DFT results

| Compound | Space group | Method | Remark | Atomic volume [Å^3/atom] | experiment |
|---|---|---|---|---|---|
| InSbGeTe4 | R3m, rhombohedral | rev-vdW-DF2 | - | 30.4 | - |
| BaAg2O2 | I41/amd | DFT (r2SCAN) | - | 18.5 | - |
| Ti3Rh4Ni | P4/mmm, tetragonal | DFT-PBEsol | - | 13.8 | - |
| hexagonal lanthanum sesquioxide | P-3m1, trigonal | DFT (r2SCAN) | - | 16.4 | La2O3 (Ia-3): volume 18.62 Å³/atom (diffraction) |
| Rb2RuI6 | Fm-3m, cubic | DFT-PBEsol | - | 37.1 | - |
| BiSbSSeTe | Pm, monoclinic | rev-vdW-DF2 | - | 29.3 | - |
| CaPtAs | P-6m2 | DFT-PBEsol | - | 20.9 | - |
| H2MnOCl2 | Pnma, orthorhombic | DFT-PBEsol | - | 15.4 | volume 16.01 Å³/atom (298 K, diffraction) |
| Al2Ga3NP4 | C2, monoclinic | hybrid DFT (HSE06) | - | 18.0 | - |
| BaPb3Mg2F12 | Amm2, orthorhombic | DFT (r2SCAN) | - | 13.8 | - |
| KScSe2 | R3m | DFT (r2SCAN) | - | 26.3 | - |
| CaNi2In2 | C2/m, monoclinic | r²SCAN+rVV10 | - | 19.7 | - |
| Zn3STe2 | Imm2, orthorhombic | Stillinger-Weber (force field) | - | 25.4 | - |
| Cs2TlSb | Imm2, orthorhombic | PET-MAD-S 1.6 (machine-learned potential) | - | 44.6 | - |
| ordered Mn3Si0.75Ge0.25 | Pm-3m, cubic | DFT-PBEsol | doubtful | 10.9 | - |
| MnFe5Ni4 | Pmmm, orthorhombic | MEAM (force field) | - | 11.6 | - |
| BaMg2AuAg | I4mm, tetragonal | DFT (r2SCAN) | - | 25.9 | - |
| ZrCoGa | P-62m, hexagonal | DFT (r2SCAN) | - | 15.3 | - |
| ZnAlSbTe | Cm, monoclinic | hybrid DFT (HSE06) | - | 29.2 | - |
| Pb4Si4Ge5C3 | Imm2, orthorhombic | DFT (r2SCAN) | - | 21.4 | - |
| Ag2Al | P-62m, hexagonal | hybrid DFT (HSE06) | - | 16.7 | - |
| Ag2AlF5 | Immm, orthorhombic | DFT (r2SCAN) | - | 12.9 | - |
| Au2CuSn3 | Cmcm | PET-OMAD-S (machine-learned potential) | - | 21.2 | - |
| AuAl | P4/nmm, tetragonal | PET-MAD-S 1.6 (machine-learned potential) | - | 16.9 | - |
| Rh4PtGa5 | P4/mmm, tetragonal | DFT-PBEsol | - | 13.7 | - |
| CaCdI4 | C2/m, monoclinic | r²SCAN+D3(BJ) | - | 38.4 | - |
| TiZrCoSi2 | F222, orthorhombic | DFT-PBEsol | doubtful: it relaxed to a cell whose proportions differ from the given one's by over 8% | 15.0 | - |
| CoFe | R-3m, rhombohedral | MEAM (force field) | - | 11.7 | CoFe (Pm-3m): volume 11.66 Å³/atom (diffraction) |
| In2PAs | Pmn21 | DFT (r2SCAN) | - | 27.1 | - |
| Zn5S2SeTe2 | R3m | PET-OMAD-S+D3(BJ) (machine-learned potential) | - | 22.5 | - |
| LaGdCd6 | P-6m2, hexagonal | MACE-MPA-0 (machine-learned potential) | - | 25.8 | - |
| Sr2CaAg3 | P-3m1, trigonal | DFT (r2SCAN) | - | 28.1 | - |